Q: What does HSEsol give for weissbergite (TlSbS2) (space group P-1, no. 2) (remark: of the electrons alone, at long wavelengths)?
A: The refractive index is 3.00 and the birefringence is 0.571.

As measured, Ti2Ga (P63/mmc) has a volume of 16.15 Å³/atom (diffraction).
Task: estimate the OFR2 result for Ti2Ga (space group P63/mmc, no. 194).
Answer: volume 15.7 Å³/atom

Experiment gives ZnBr2 (I41/acd) a = 11.434, c = 21.8 Å.
Task: estimate the revPBE+D3 result for ZnBr2 (space group I41/acd).
Answer: lattice constant a 11.099 Å and lattice constant c 21.960 Å

Experimentally, AgGaO2 (Pna21) has a volume of 13.59 Å³/atom (293 K, diffraction).
Q: What does r2SCAN meta-GGA give for α-AgGaO2?
A: The volume is 12.0 Å³/atom.

Q: What does revPBE give for Ba2TbNbO6 (space group I4/m, no. 87)?
A: The formation energy is -2.92 eV/atom.

Task: estimate the r2SCAN meta-GGA result for L10 FePt (space group P4/mmm).
Answer: cohesive energy 5.51 eV per atom

As measured, FeGe (P213) has a volume of 12.89 Å³/atom (diffraction).
Task: estimate the BEEF-vdW result for kagome FeGe.
Answer: volume 14.8 Å³/atom

In the lab, NiWO4 (P2/c) shows a = 4.599, c = 4.907 Å (monoclinic wolframite, diffraction, on the paper's own axes).
Task: estimate the revPBE+D3 result for NiWO4 (space group P2/c) (remark: D3 may have made this false).
Answer: lattice constant a 4.579 Å, lattice constant b 5.693 Å, lattice constant c 4.931 Å and cell angle β 89.83 degrees

In the lab, Ba(IO3)2·H2O (C2/c) shows a formation enthalpy of -316 kcal/mol for Ba(IO3)2(H2O), or -1.142 eV/atom (298 K).
Q: What does r²SCAN+D3 give for Ba(IO3)2·H2O (space group C2/c)?
A: The formation energy is -1.15 eV/atom.

In the lab, Ga4SnSe7 (Pc) shows a band gap of 2.55 eV (monoclinic, single crystal).
Q: What does G0W0@r²SCAN give for Ga4SnSe7 (space group Pc, no. 7) (using the r2SCAN-rVV10 relaxed structure)?
A: The calculated least direct gap is 3.09 eV.

Experiment gives CoF2 (P42/mnm) a volume of 11.69 Å³/atom (diffraction).
Task: estimate the HSEsol result for rutile CoF2.
Answer: volume 11.3 Å³/atom

Q: What does OFR2 give for L12 Ni3Al?
A: The volume is 10.9 Å³/atom.